DFT results

[GFN1-xTB (tight binding)] 4H-silicon carbide, under uniaxial strain of +2% in the [112̄0] direction: lowest q = 0 optical phonon frequency ν_opt (minus sign if imaginary) = 167.6 cm-1
[LDA] hexagonal germanium dioxide: lowest q = 0 optical phonon frequency ν_opt (minus sign if imaginary) = 123.2 cm-1, orientationally averaged electronic relative permittivity ε_r,∞ = 3.240, static refractive index n(0) averaged over directions = 1.800, n_e − n_o = 0.035 [lab value: refractive index = 1.735 (quartz), size of the birefringence = 0.04 (hexagonal); GeO2 (P42/mnm): electronic permittivity = 4.4 (along c)]
[GGA-PBEsol] K₂ClBr in R3̄m, No. 166, (0001) biaxial strain, ε = +2.25%: lowest q = 0 optical phonon frequency ν_opt (minus sign if imaginary) = 84.89 cm-1
[PET-OMat-S (machine-learned potential)] CaSrAl₇Ge in P4mm, No. 99: lowest q = 0 optical phonon frequency ν_opt (minus sign if imaginary) = 33.52 cm-1
[rev-vdW-DF2] WAsBr, 2D sheet, ε_biax = +0.5% in plane: lowest q = 0 optical phonon frequency ν_opt (minus sign if imaginary) = 133.6 cm-1
[GGA-PBE] LaAlSi in I4₁md, No. 109, +2% biaxial strain in (001), no Poisson relaxation: lowest q = 0 optical phonon frequency ν_opt (minus sign if imaginary) = 100.7 cm-1
[SCC-DFTB (tight binding)] hexagonal diamond Si in P63/mmc, +1.2% biaxial strain in the (0001) plane: lowest q = 0 optical phonon frequency ν_opt (minus sign if imaginary) = 126.3 cm-1
[PET-MAD-S 1.6 (machine-learned potential)] InScAl₂O₆ in P2₁/c, No. 14, +1% biaxial strain in (001), no Poisson relaxation: lowest q = 0 optical phonon frequency ν_opt (minus sign if imaginary) = -74.90 cm-1
[PET-OMat-S (machine-learned potential)] cubic BaSnO3 in Pm-3m, +0.75% uniaxial strain along [110]: lowest q = 0 optical phonon frequency ν_opt (minus sign if imaginary) = 113.5 cm-1
[PET-MAD-S 1.6 (machine-learned potential)] B20 CoSi in P213, -3% biaxial strain in the (001) plane, other dimensions held: lowest q = 0 optical phonon frequency ν_opt (minus sign if imaginary) = 216.1 cm-1
[GGA-PBEsol] AlBN₂ in P3m1, No. 156, (0001) biaxial strain, ε = -1.6%: lowest q = 0 optical phonon frequency ν_opt (minus sign if imaginary) = 299.7 cm-1, orientationally averaged electronic relative permittivity ε_r,∞ = 4.950
[GGA-PBEsol] Ti₂GaSi in P6₃/mmc, No. 194: lowest q = 0 optical phonon frequency ν_opt (minus sign if imaginary) = 94.64 cm-1
[LDA] Sn₂GeSi in Pmm2, No. 25: lowest q = 0 optical phonon frequency ν_opt (minus sign if imaginary) = 49.28 cm-1
[PET-OMat-S (machine-learned potential)] ZrNb₄N₅ in I4/mmm, No. 139: lowest q = 0 optical phonon frequency ν_opt (minus sign if imaginary) = 11.47 cm-1
[AM05] hexagonal-diamond Ge in P63/mmc, +0.8% uniaxial strain along [11-20]: lowest q = 0 optical phonon frequency ν_opt (minus sign if imaginary) = 49.52 cm-1
[r²SCAN] LiYTe₂ in R3m, No. 160: lowest q = 0 optical phonon frequency ν_opt (minus sign if imaginary) = 25.32 cm-1
[PET-OMat-S+D3(BJ) (machine-learned potential)] epsilon-indium monoselenide: lowest q = 0 optical phonon frequency ν_opt (minus sign if imaginary) = 19.34 cm-1
[MACE-MPA-0 (machine-learned potential)] In₄GaAs₅ in R3m, No. 160: lowest q = 0 optical phonon frequency ν_opt (minus sign if imaginary) = 31.09 cm-1
[revPBE] Zn₂SSe in Pmn2₁, No. 31: lowest q = 0 optical phonon frequency ν_opt (minus sign if imaginary) = 69.73 cm-1
[Stillinger-Weber (force field)] CdZnSe₂ in P6₃mc, No. 186, (0001) biaxial strain, ε = -3%: lowest q = 0 optical phonon frequency ν_opt (minus sign if imaginary) = 46.49 cm-1
[GGA-PBEsol] fluorite-type cobalt disilicide: lowest q = 0 optical phonon frequency ν_opt (minus sign if imaginary) = 340.9 cm-1
[GGA-PBEsol] cadmium thiogallate in Fd3̄m, No. 227: lowest q = 0 optical phonon frequency ν_opt (minus sign if imaginary) = 67.86 cm-1, orientationally averaged electronic relative permittivity ε_r,∞ = 7.922, static refractive index n(0) averaged over directions = 2.815, n_e − n_o = 0.000 [lab value: CdGa2S4 (I-4): refractive index = 2.3 (in the basal plane); CdGa2S4 (I-4): electronic permittivity = 6.2 (along c, 300 K)]
[PET-OMat-S (machine-learned potential)] GaAlN₂ in P6̄m2, No. 187: lowest q = 0 optical phonon frequency ν_opt (minus sign if imaginary) = -311.4 cm-1
[r2SCAN+D3(BJ)] 3R-tungsten disulfide: lowest q = 0 optical phonon frequency ν_opt (minus sign if imaginary) = 300.1 cm-1, orientationally averaged electronic relative permittivity ε_r,∞ = 10.81, static refractive index n(0) averaged over directions = 3.288 [lab value: electronic permittivity = 6.8 (3R, along c, 77 K, derived from reflectance at 0.83 um, liquid-nitrogen temperature); WS2 (P63/mmc): refractive index = 3.75 (at 1550 nm, in the basal plane, spectroscopic ellipsometry)]
[MACE-MPA-0+D3(BJ) (machine-learned potential)] tetragonal BaO2 in I4/mmm: lowest q = 0 optical phonon frequency ν_opt (minus sign if imaginary) = 170.5 cm-1
[GGA-PBEsol] Ge5Si in P3m1, -2% biaxial strain in the (0001) plane: lowest q = 0 optical phonon frequency ν_opt (minus sign if imaginary) = 54.57 cm-1
[GGA-PBEsol] HgSO4 in F-43m: lowest q = 0 optical phonon frequency ν_opt (minus sign if imaginary) = -150.2 cm-1, orientationally averaged electronic relative permittivity ε_r,∞ = 2.330
[GFN1-xTB (tight binding)] MnP-type nickel monosilicide, +3% biaxial strain in (001), no Poisson relaxation (remark: doubtful: it relaxed to a cell whose proportions differ from the given one's by over 8%): lowest q = 0 optical phonon frequency ν_opt (minus sign if imaginary) = 36.35 cm-1
[CHGNet 0.3.0 (machine-learned potential)] PZT 50/50 in P4/mmm, No. 123, at a pressure of 5 GPa: lowest q = 0 optical phonon frequency ν_opt (minus sign if imaginary) = -257.6 cm-1
[PET-OMAD-S (machine-learned potential)] V₃NbC₃Si in Immm, No. 71: lowest q = 0 optical phonon frequency ν_opt (minus sign if imaginary) = -104.9 cm-1
[PET-OMat-S (machine-learned potential)] Hg₃S₂Se in Imm2, No. 44: lowest q = 0 optical phonon frequency ν_opt (minus sign if imaginary) = 25.10 cm-1
[PET-OMat-S (machine-learned potential)] Li₄MoO₄ in I4/m, No. 87: lowest q = 0 optical phonon frequency ν_opt (minus sign if imaginary) = 181.4 cm-1